Formula & Symmetry & Case & Functional & Remark & Result & observed \\
\hline
YNi₂ & Fd3̄m & - & GGA-PBE & - & ρ 7.387 g/cm³; ⟨dNN⟩ 2.687 Å; lattice constant a 7.186 Å; average distance from Y to its 16 nearest neighbors 3.012 Å & a = 7.17 Å (diffraction) \\
ZrN & - & (10-10) film, about 8 Å thick, with Hf for the outermost Zr & GGA-PBEsol & - & electronic DOS in a window of about ±0.2 eV centered on the Fermi energy 0.387 states/eV per atom & - \\
jadeite (NaAlSi₂O₆) & C2/c & neutral Al vacancy (V_{Al}), 40-atom cell & PBEsol+D3(BJ) & - & total spin moment ms of the cell 3 μ_B; highest spin magnetic moment among all atomic sites 0.522 μ_B & - \\
PtNiSi & I4̄m2 & - & GGA-PBE & - & electronic DOS in a window of about ±0.4 eV centered on the Fermi energy 0.435 states/eV per atom & - \\
epsilon-Ag₃Sn (100) surface & Pmmn & 4.9 Å film & GGA-PBE & - & surface energy per unit area 0.59 J m-2 & - \\
MoSeTe & R3m & two-dimensional crystal, 2 layers & PBE+D3(BJ) & - & calculated band gap 0.71 eV & - \\
LaGaO₃ (lanthanum gallium oxide) & I4/mcm & - & GGA-PBEsol & - & average volume per atom 11.6 Å³ per atom & LaGaO3 (Pnma): volume = 11.74 Å³/atom (diffraction) \\
AuPS₄ & I4̄ & Cd replacing Au (Cd_{Au}), 1 in 4 & r²SCAN & - & lattice constant a 6.434 Å; c lattice constant 6.862 Å; average nearest-neighbor distance at the 4-coordinate dopant site 2.558 Å; ΔV/V (per-atom volumes) 2.763 % & - \\
La₅Sn₃Cl & P6₃/mcm & - & DFT-LDA & doubtful: it includes the strain energy of another functional's geometry & formation energy per atom -1.08 eV per atom & - \\
BaAg₂SnS₄ (010) surface & I222 & 10.7 Å film & HSEsol & - & calculated band gap 2.20 eV & bulk BaAg2SnS4 (orthorhombic, I222): band gap = 1.88 eV (single crystal) \\
WN (tungsten mononitride) & P6₃mc & C replacing N (C_{N}), 1 in 18 & GGA-PBE & - & electronic DOS in a window of about ±0.4 eV centered on the Fermi energy 0.668 states/eV per atom & - \\
ordered Sn₀.₂Si₀.₃Ge₀.₅ & Cm & Sb replacing Sn (Sb_{Sn}) (site 1 of 2), 1 in 6 & rev-vdW-DF2 & doubtful: it includes the strain energy of another functional's geometry & substitutional energy 0.29 eV & - \\
Cs₂TiBrICl₄ (100) surface & I4mm & 3.7 Å film & B3LYP & - & calculated Eg^dir 3.115 eV & - \\
ordered ZnS₀.₆Se₀.₂Te₀.₂ & Imm2 & - & PET-OMAD-S+D3(BJ) (machine-learned potential) & - & VRH shear modulus G 29.91 GPa; aggregate Young's modulus Y (VRH) 78.89 GPa; Poisson's ratio (Hill) 0.319; longitudinal wave velocity of the polycrystalline aggregate 4.728 km s⁻¹; S-wave velocity of the polycrystalline material 2.438 km s⁻¹; Debye temperature from elastic constants 295.6 K & - \\
ordered Mg₀.₅Zn₀.₅O (112̄0) surface & P3m1 & 9.8 Å film & DFT-LDA & doubtful: it includes the strain energy of another functional's geometry & surface energy per unit area 1.43 J m-2 & - \\
Li₂Mg₄GaAg & P4/mmm & - & GGA-PBE & - & electronic DOS in a window of about ±0.4 eV centered on the Fermi energy 0.250 states/eV per atom; E_mix (ref. LiMg₂Ag and LiMg₂Ga, both Fm3̄m) -19.50 meV/atom & - \\